NbVIr2O8 (Immm) / SevenNet-0 (machine-learned potential) / softest optical mode frequency at q = 0 (negative if unstable): 69.23 cm^-1
AlB2-type ZrB2 (P6/mmm), +4.5% shear strain between [0001] and [1-100] / r2SCAN meta-GGA / mean nearest-neighbour (NN) spacing: 2.050 Å / smallest first-neighbour distance of boron: 1.828 Å / longest B–neighbour distance in the first coordination sphere: 1.829 Å
SnInPdBa (R3m) / AM05 / mean atomic volume: 29 A^3/atom
wolframite indium orthotantalate, (001) in-plane biaxial strain of +1% / DFT (PBEsol) / strain energy: 2.109 meV/atom / mean in-plane stress σ∥ (positive = tensile): 2.763 GPa
FrCs3Pt2H4 (Amm2) / r2SCAN meta-GGA / highest phonon frequency at q = 0 for the cell used in the calculation: 1985 cm^-1 / mixing enthalpy with respect to I4/mmm Fr₂PtH₂ and I4/mmm Cs₂PtH₂: 0.593 meV/atom
Cu₄Ni₂Y (I4/mmm) / HSE06 hybrid DFT / calculated band-gap energy: 0.0 eV
GaAl₃O₄ (C2) / DFT-LDA / average ε∞: 4.446 / orientationally averaged refractive index in the long-wavelength limit: 2.108
Ag₂PdSc₃ (P4/mmm) / r2SCAN+SOC / density of states within about 0.2 eV of the Fermi energy: 0.706 states/eV per atom
Zn₂MgSe₃ (P6₃mc) / r2SCAN meta-GGA (remark: doubtful) / c-axis phonon thermal conductivity κph at T = 300 K: 9.302 W/(m·K); vs measured: Zn2MgSe3 (alloy, P63mc): thermal conductivity = 2.287 W/(m K) (295 K, photopyroelectric calorimetry)
Sn₂Ge₂S₃Se (Cm) / HSE06 hybrid DFT / calculated band-gap energy: 0.2 eV
PdV₂N (P6₃/mmc) / HSE06 hybrid DFT / calculated band-gap energy: 0.0 eV
Sn₃Pt₃ScLu₂Li₃ (Imm2) / DFT (PBEsol) / softest optical mode frequency at q = 0 (negative if unstable): 65.33 cm^-1
Co₂Sr₃O₆ (I4/mmm) / DFT (PBEsol) (remark: without LO-TO splitting) / highest optical phonon frequency at Γ: 566 cm^-1
MgCu2-type Pd₂Ba / DFT-LDA / ΔHf: -0.7 eV per atom
Al₅N₂PAs₂ (R3m) / N12 / mean atomic volume: 16 A^3/atom
ZnCd₂Mg₃Te₆ (P4̄m2) / DFT (PBEsol) / softest optical mode frequency at q = 0 (negative if unstable): 26.77 cm^-1 / average ε∞: 7.043 / average κL at 300 K: 4.186 W/(m·K) / in-plane (⊥ c) lattice thermal conductivity at 300 K: 4.714 W/(m·K) / c-axis phonon thermal conductivity κph at T = 300 K: 3.130 W/(m·K) / average lattice thermal conductivity of the isotopically pure crystal at 300 K: 4.270 W/(m·K)
AlGaCu₂O₄ (Pnnm) / r2SCAN meta-GGA (remark: doubtful) / average κL at 300 K: 26.24 W/(m·K) / average lattice thermal conductivity of the isotopically pure crystal at 300 K: 26.61 W/(m·K)
LaCuAl (Imm2) / PET-OMat-S (machine-learned potential) / ΔHf: -0.4 eV per atom
TiMoSSe3 (P3m1), +1.6% biaxial strain in the (0001) plane / rVV10 / mean atomic volume: 22 A^3/atom
HgSnAs2 (I-42d) / PET-OMat-S (machine-learned potential) / single-crystal elastic constant C44: 26.50 GPa / ν_VRH: 0.318 / longitudinal wave speed cL in a polycrystal: 3.297 km s⁻¹ / aggregate shear-wave velocity VS: 1.702 km s⁻¹ / Debye temperature from elastic wave velocities: 182.9 K
Ga₇PBi₆ (I4̄m2) / HISS / mean atomic volume: 29 A^3/atom
GaTlCu₂S₄ (I4̄) / HSE06 hybrid DFT / mean atomic volume: 21 A^3/atom
WRuCoPd (Pmmm) / PBEsol+DMFT / largest long-lived d-shell local moment in the paramagnetic state: 0.511 μB / max. instantaneous d moment: 1.537 μB / mass enhancement factor: 1.670
In₃ZnSbTe₄ (P1) / r2SCAN meta-GGA / ΔHf: -0.4 eV per atom